{"compound": "CuNi2Ge2", "space_group": "Pmma", "method": "r²SCAN", "cell volume per atom [A^3/atom]": 12.9}
{"compound": "WSeS", "space_group": "P-6m2, #187", "system": "superlattice period 2 + 2", "method": "HSE06@PBE", "theoretical Eg [eV]": 1.31, "observed": "WSeS (P3m1): optical gap 1.89 eV (film, 1 layer, 4 K, reflectance contrast and photoluminescence)"}
{"compound": "Zn2Hg2Cd2Se3S3", "space_group": "Pm, #6", "system": "superlattice period 1 + 1", "method": "PET-OMat-S (machine-learned potential)", "B0 [GPa]": 50}
{"compound": "Pd2GeSi", "space_group": "Pmc21", "method": "r²SCAN", "E_f [eV/atom]": -0.46}